Computed values

a learned potential, quasi-harmonic to first order, on a structure that the potential relaxed and DFT didn't gives hexagonal Zr₅Ga₃H in P6₃/mcm a linear thermal expansion coefficient αc at 300 K calculated with a machine learning interatomic potential of 14.3 ×10⁻⁶ K⁻¹.

PET-OMAD gives hexagonal HfTi₂O₃ in P-62m a thermal pressure coefficient at 300 K from a machine-learning potential of 4.29 MPa/K.

HSE06+D3 predicts that trigonal Cu₃Ge₄Te₂I₇ in P3m1 has a calculated energy gap of 1.1 eV.

r2SCAN, averaged at 300 K gives monoclinic Li₄Ba₃Si₂N₆ in C2/m an avg. mh* of 1.41 m₀.

r2SCAN+rVV10 with independent particles and HSE06's gap gives monoclinic Sn₃I₈Cl₁₂ in C2 a high-frequency dielectric constant ε∞ in the independent-particle approximation of 5.22, a variation of the optical absorption onset with polarisation of 0.64 eV, a photovoltaic efficiency limit for an absorber thickness of 500 nm of 12.0 % and a linear absorption coefficient at a wavelength of 589 nm of 0.00 per μm.

When Er3GaS6 (Cmc21) is measured, the density is 5.83 g/cm³ (orthorhombic, X-ray density). r2SCAN predicts that orthorhombic Er₃GaS₆ in Cmc2₁ has a mass per unit volume of 5.71 g cm⁻³ and an energy relative to competing phases of 1 meV atom⁻¹.

r2SCAN gives Ti5AlSb2 in I4/mcm a majority-minus-minority spin polarisation of the current of 0.0 %, a min. plasma freq. over all directions of 1.73 eV, a max. eigenvalue of the ωp tensor of 3.18 eV, a resistivity scaling figure of merit ρ0 × λ of 23.5 10⁻¹⁶ Ω m², a (ρλ)_min (best transport axis) of 13.6 10⁻¹⁶ Ω m² and a ρλ along the worst axis of 36.9 10⁻¹⁶ Ω m².

HSE06 predicts that alpha-NaFeO2-type SrHfN₂ in R-3m has a calculated energy gap of 1.2 eV.

Boltzmann equation in PET-MAD, on a structure that the potential relaxed and DFT didn't gives Li3WO3N in P63mc (temperature: 300) an isotropic average of the lattice thermal conductivity κl at 300 K from MLP-based BTE calculations of 12.39 W m-1 K-1, a BTE-calculated κ_latt in the direction of easiest heat flow at 300 K (ML interatomic potential) of 16.15 W m-1 K-1, a κL along the lowest-κ direction at 300 K (MLIP, BTE) of 10.52 W m-1 K-1, a MLIP-based Boltzmann-transport lattice thermal conductivity anisotropy (highest/lowest direction) at 300 K of 1.54, a κL,avg (300 K, isotopically pure, BTE, MLIP) of 12.70 W m-1 K-1 and an avg. phonon linewidth/frequency (300 K, BTE, ML potential) of 1.5 %.

Experimentally, CsIO3 (R3m) has a band gap of 4.2 eV (powder). HSE06 predicts that CsIO3 in I-43m has a calculated smallest valence-to-conduction band separation at the same k-point of 4.21 eV and a bandgap calculated with spin–orbit coupling (SOC) of 3.93 eV.

r2SCAN gives orthorhombic CsB₃O₅ in P2₁2₁2₁ a formation energy from the elements of -2.6 eV/atom.

PBEsol gives tetragonal BaPt₂B in P4/mbm a magnetic moment per atom of 0.0 μ_B/atom.

r2SCAN gives tetragonal Cu₂CdTiTe₄ in P-42m a volume per atom of 29 Å³/atom.

HSE06 gives Sr2CuSbI2 in R3m a calculated energy gap of 1.5 eV.

r2SCAN's bands fitted to HSE06's (with spin-orbit coupling) gives trigonal KGaSbH in P3m1 (temperature: 300, bands: hse06, carriers: electrons, doping: 19) an energy gap Eg of the band structure used, at the HSE06+SOC level of 1.28 eV.

PBEsol gives HfRhSi in Pnma an ω_log of 16.6 meV, a clean-limit London penetration depth of 84 nm, a ξ_clean of 88 nm, a relative spread of the superconducting gap Δk across the Fermi surface of 35 % and a λ⟨ω²⟩ of 283 meV².